* KCaBr2I [Pmma, No. 51]: AM05 (remark: without LO-TO splitting) highest zone-center phonon 216 cm-1
* In2AlAs2Sb [P3m1]: PET-MAD-S 1.6 (machine-learned potential) (remark: without LO-TO splitting) highest zone-center phonon 322 cm-1
* TiSiO4 [F-43m, No. 216]: PBEsol (remark: without LO-TO splitting) highest zone-center phonon 1073 cm-1
* La2GeSiO7 [Cm, No. 8], using the In2GeSiO7 cell parameters: r2SCAN (remark: without LO-TO splitting) highest zone-center phonon 1053 cm-1
* WMo [Cmmm, No. 65], -1% equibiaxial strain in (010): PET-OMat-S (machine-learned potential) (remark: without LO-TO splitting) highest zone-center phonon 247 cm-1
* InGaS2 [P-6m2, No. 187], using the InGaSe2 cell parameters: SevenNet-0+D3(BJ) (machine-learned potential) (remark: without LO-TO splitting) highest zone-center phonon 294 cm-1
* Hf2SnNbO8 [Amm2]: PET-OMat-S (machine-learned potential) (remark: without LO-TO splitting) highest zone-center phonon 673 cm-1
* In7N4P3 [R3m, No. 160]: PET-MAD-S 1.6 (machine-learned potential) (remark: without LO-TO splitting) highest zone-center phonon 564 cm-1
* Mg6S5Te [P3m1, No. 156]: PBEsol (remark: without LO-TO splitting) highest zone-center phonon 401 cm-1
* Sn2FeNbO6 [P4/mmm, No. 123]: MACE-MPA-0 (machine-learned potential) (remark: without LO-TO splitting) highest zone-center phonon 624 cm-1
* GaAlNP [P3m1, No. 156], -3% (10-10) biaxial strain, out-of-plane dimension fixed: PET-OMAD-S (machine-learned potential) (remark: without LO-TO splitting) highest zone-center phonon 711 cm-1
* K2SiF6 [Fm-3m, No. 225]: LDA (remark: without LO-TO splitting) highest zone-center phonon 747 cm-1 [experiment: highest zone-centre phonon 740 cm⁻¹ (powder, infrared absorption in Nujol mull)]